Computed values

[DFT (r2SCAN)] Mn3Ir (Pm-3m): average electron speed at the Fermi level = 3.056 10⁵ m/s, spin polarisation near the Fermi level = -24.49 %, maximum site-projected spin moment = 3.972 μ_B; vs observed: ordered moment = 2.6 μB (L12 (AuCu3 type), for Mn)
[DFT (r2SCAN)] Au7Pd2In2 (Immm): mean atomic volume = 18.4 Å3/atom
[hybrid DFT (HSE06)] HfZrMo4O16 (C2), at 20 GPa: computed Eg = 4.23 eV
[SG4] YLuLa2O6 (P-3m1) (remark: doubtful): directionally averaged hole effective mass (harmonic mean) = 4.395 mₑ
[r²SCAN+D3(BJ)] C7H7ClO4 (P-1): mean atomic volume = 10.0 Å3/atom; vs observed: volume = 10.36 Å³/atom (120 K, diffraction)
[M08-SO] Pb2MgSe3 (Immm): computed minimum vertical band gap = 3.296 eV
[rev-vdW-DF2] beta-TeO2, (001) biaxial strain, ε = -1.5%: E_strain = 1.899 meV/atom, mean biaxial stress (tension positive) = -1.224 GPa
[hybrid DFT (HSE06)] Na2H4InO4I (P4/nmm): E_f = -1.33 eV atom⁻¹
[DFT (r2SCAN)] FeCdGa5 (Ama2): volumetric mass density = 7.648 g/cm^3, mean nearest-neighbor separation = 2.524 angstrom, lattice constant a = 8.706 angstrom, b-axis lattice constant = 6.718 angstrom, lattice constant c = 7.674 angstrom, average distance from the Ga site to its 11 nearest neighbors = 2.820 angstrom
[DFT (r2SCAN)] YSc3Pd8Cu4 (Immm), -1.5% axial strain in the [001] direction: mean atomic volume = 15.6 Å3/atom
[DFT (LDA)] ordered Zr0.5Ti0.5Te2 (P2/m), (100) biaxial strain, ε = -2.4% (remark: doubtful: the average over energy may be far from the value at the Fermi level itself, and can even change the other way): electronic DOS in a window of about ±0.2 eV centered on the Fermi energy = 0.383 states/eV per atom
[PET-OMat-S (machine-learned potential)] ordered MgSn0.5Ge0.5S3 (R3) (remark: doubtful: it includes the strain energy of another functional's geometry): E_f = -0.66 eV atom⁻¹
[N12] K4AuCuAsP (Cm), P = 1 GPa: mean atomic volume = 26.3 Å3/atom
[BEEF-vdW] FeCo2B (Pnma), (010) biaxial strain, ε = +2.4%: magnetic moment per atom = 1.22 μB/atom
[DFT-PBEsol] Cu3BiTe4 (P-43m): electronic DOS in a window of about ±0.2 eV centered on the Fermi energy = 0.588 states/eV per atom
[CHGNet 0.3.0 (machine-learned potential)] Li2CrBr4 (C2/m), (010) biaxial strain, ε = -0.8%: mean atomic volume = 24.2 Å3/atom